Calculated properties

We ran HSE06 on SrHfO3 (Pnma) and found that its calculated least direct gap is 5.86 eV, its density is 7.64 g/cm³ and its energy above competing phases is -46 meV/atom. Experimentally, SrHfO3 (Pnma) has a density of 7.6 g/cm³ (orthorhombic perovskite). Experimentally, SrHfO3 (Pnma) has a band gap of 6.1 eV (film, spectroscopic ellipsometry).
When pyrochlore yttrium dititanate is calculated with HSE06, the calculated least direct gap is 4.52 eV.
When beta-calcium tetraborate is calculated with HSE06, the calculated least direct gap is 8.93 eV.
When monoclinic Cs2ZnGeTe4 (C2/c) is calculated with HSE06, the calculated least direct gap is 1.20 eV and the calculated band gap with spin-orbit coupling is 1.06 eV.
We ran HSE06 on triclinic Ba2RuC18H18Cl6 (P-1) and found that its calculated least direct gap is 3.40 eV and its calculated band gap with spin-orbit coupling is 3.30 eV.
When NaInSn2Sb4 (I-4) is calculated with HSE06, the calculated least direct gap is 0.33 eV.
We ran HSE06 on Cs2LiAlCl6 (P-3m1) and found that its calculated least direct gap is 6.24 eV.
We ran HSE06 on HfSn2O6 (Pnnm) and found that its calculated least direct gap is 3.70 eV and its calculated band gap with spin-orbit coupling is 3.71 eV.